{"formula": "I4Ta", "sg": "#124", "xc": "r2SCAN", "mass per unit volume [g/cm^3]": 5.004, "average nearest-neighbor distance [Å]": 2.943, "lattice parameter a [Å]": 8.365, "c-axis length [Å]": 6.531, "⟨dNN⟩ (I site, 5-fold coordination) [Å]": 3.313}
{"formula": "tetragonal BaO3Ti", "xc": "PBE", "mass per unit volume [g/cm^3]": 5.767, "average nearest-neighbor distance [Å]": 2.094, "lattice parameter a [Å]": 3.997, "c-axis length [Å]": 4.203, "closest interatomic contact involving titanium [Å]": 1.821, "lab value": "density 6012 kg/m³, a = 4, c = 4.018 Å (diffraction)"}
{"formula": "GeNi2", "sg": "#194", "xc": "PBEsol", "mass per unit volume [g/cm^3]": 9.203, "average nearest-neighbor distance [Å]": 2.365, "lattice parameter a [Å]": 3.975, "c-axis length [Å]": 5.011, "Ni-site bond distance averaged over the first neighbor shell [Å]": 2.559, "lab value": "a = 3.95, c = 5.04 Å (NiAs type, composition may deviate from nominal)"}
{"formula": "GaPbPd5", "sg": "#160", "xc": "PBE", "mass per unit volume [g/cm^3]": 11.42, "average nearest-neighbor distance [Å]": 2.652, "lattice parameter a [Å]": 4.464, "c-axis length [Å]": 20.44, "⟨dNN⟩ (Ga site, 11-fold coordination) [Å]": 2.844}
{"formula": "Nb2Si3C3Sn2", "sg": "P3m1", "xc": "rev-vdW-DF2", "mass per unit volume [g/cm^3]": 5.842, "average nearest-neighbor distance [Å]": 2.113, "lattice parameter a [Å]": 3.137, "c-axis length [Å]": 18.13, "Nb-site bond distance averaged over the first neighbor shell [Å]": 2.939}
{"formula": "AlB3P4", "sg": "#44", "xc": "PBE+D3(BJ)", "mass per unit volume [g/cm^3]": 2.264, "average nearest-neighbor distance [Å]": 1.910, "lattice parameter a [Å]": 3.336, "b-axis lattice constant [Å]": 13.48, "c-axis length [Å]": 5.978, "P-site bond distance averaged over the first neighbor shell [Å]": 1.911}
{"formula": "Ga2InN4Y", "sg": "#119", "xc": "PBEsol", "mass per unit volume [g/cm^3]": 7.108, "average nearest-neighbor distance [Å]": 2.062, "lattice parameter a [Å]": 4.665, "c-axis length [Å]": 8.570, "⟨dNN⟩ (Ga site, 6-fold coordination) [Å]": 2.219}
{"formula": "Ga5NSb4", "sg": "#82", "xc": "PBEsol", "mass per unit volume [g/cm^3]": 5.907, "average nearest-neighbor distance [Å]": 2.307, "lattice parameter a [Å]": 9.081, "c-axis length [Å]": 5.794, "⟨dNN⟩ (N site, 4-fold coordination) [Å]": 1.995}
{"formula": "AlB2InN4", "sg": "#115", "xc": "r2SCAN", "mass per unit volume [g/cm^3]": 5.049, "average nearest-neighbor distance [Å]": 1.737, "lattice parameter a [Å]": 2.868, "c-axis length [Å]": 8.776, "⟨dNN⟩ (B site, 4-fold coordination) [Å]": 1.662}
{"formula": "HfSiGeO6", "sg": "P2", "xc": "PBE", "mass per unit volume [g/cm^3]": 3.770, "average nearest-neighbor distance [Å]": 1.705, "lattice parameter a [Å]": 5.359, "b-axis lattice constant [Å]": 6.138, "c-axis length [Å]": 5.652, "lattice parameter β (conventional cell) [degrees]": 117.3}
{"formula": "N3NbV2", "sg": "#164", "xc": "PBEsol", "mass per unit volume [g/cm^3]": 7.170, "average nearest-neighbor distance [Å]": 2.071, "lattice parameter a [Å]": 2.950, "c-axis length [Å]": 7.276, "⟨dNN⟩ (V site, 6-fold coordination) [Å]": 2.051}
{"formula": "ClLi4P", "sg": "#166", "xc": "PBEsol", "mass per unit volume [g/cm^3]": 1.466, "average nearest-neighbor distance [Å]": 2.433, "lattice parameter a [Å]": 4.183, "c-axis length [Å]": 21.13, "⟨dNN⟩ (P site, 8-fold coordination) [Å]": 2.421}